Computed values

| Crystal | Space group | Method | Result | measured |
|---|---|---|---|---|
| Sr4GaSi3 | Pmm2 | DFT-r2SCAN | electron–phonon mass-enhancement parameter λ 0.19; share of the total EPC constant due to the three lowest-frequency phonon branches 26 %; Tc 0.00 K; superconducting Tc from anisotropic theory 0.00 K; electronic heat capacity coefficient renormalised by electron-phonon coupling 5.4 mJ/(K² mol of formula units); electronic density of states N(EF) for both spin directions 0.24 per eV per atom | - |
| Hf2AsP | P6_3/mmc | DFT-r2SCAN | electron–phonon mass-enhancement parameter λ 0.18; share of the total EPC constant due to the three lowest-frequency phonon branches 20 %; Tc 0.00 K; superconducting Tc from anisotropic theory 0.00 K; electronic heat capacity coefficient renormalised by electron-phonon coupling 2.4 mJ/(K² mol of formula units); electronic density of states N(EF) for both spin directions 0.22 per eV per atom | - |
| BaPtSb | P-6m2 | PBEsol + SOC | electron–phonon mass-enhancement parameter λ 0.87; share of the total EPC constant due to the three lowest-frequency phonon branches 69 %; Tc 3.5 K; superconducting Tc from anisotropic theory 3.7 K; McMillan Tc 3.7 K; Allen-Dynes superconducting critical temperature 3.9 K | superconducting temperature = 1.64 K (by heat capacity, on single crystals) |
| Pd5ZnSe | P4/mmm | DFT-r2SCAN | electron–phonon mass-enhancement parameter λ 0.20; share of the total EPC constant due to the three lowest-frequency phonon branches 42 %; Tc 0.00 K; superconducting Tc from anisotropic theory 0.00 K; electronic heat capacity coefficient renormalised by electron-phonon coupling 4.5 mJ/(K² mol of formula units); electronic density of states N(EF) for both spin directions 0.23 per eV per atom | - |
| hafnium tin carbide MAX phase | - | PBEsol + SOC | electron–phonon mass-enhancement parameter λ 0.34; share of the total EPC constant due to the three lowest-frequency phonon branches 19 %; Tc 0.00 K; superconducting Tc from anisotropic theory 0.14 K; electronic heat capacity coefficient renormalised by electron-phonon coupling 4.8 mJ/(K² mol of formula units); electronic density of states N(EF) for both spin directions 0.38 per eV per atom | - |
| Zr5ZnSb3 | P6_3/mcm | PBEsol + SOC | electron–phonon mass-enhancement parameter λ 0.27; share of the total EPC constant due to the three lowest-frequency phonon branches 7 %; Tc 0.00 K; superconducting Tc from anisotropic theory 0.00 K; electronic heat capacity coefficient renormalised by electron-phonon coupling 13 mJ/(K² mol of formula units); electronic density of states N(EF) for both spin directions 0.47 per eV per atom | - |
| HfGeS | P4/nmm | DFT-r2SCAN | electron–phonon mass-enhancement parameter λ 0.17; share of the total EPC constant due to the three lowest-frequency phonon branches 22 %; Tc 0.00 K; superconducting Tc from anisotropic theory 0.00 K; electronic heat capacity coefficient renormalised by electron-phonon coupling 1.1 mJ/(K² mol of formula units); electronic density of states N(EF) for both spin directions 0.13 per eV per atom | - |
| Hf2V3Ir | R-3m | PBEsol + SOC | electron–phonon mass-enhancement parameter λ 0.21; share of the total EPC constant due to the three lowest-frequency phonon branches 14 %; Tc 0.00 K; superconducting Tc from anisotropic theory 0.00 K; electronic heat capacity coefficient renormalised by electron-phonon coupling 8.6 mJ/(K² mol of formula units); electronic density of states N(EF) for both spin directions 0.50 per eV per atom | - |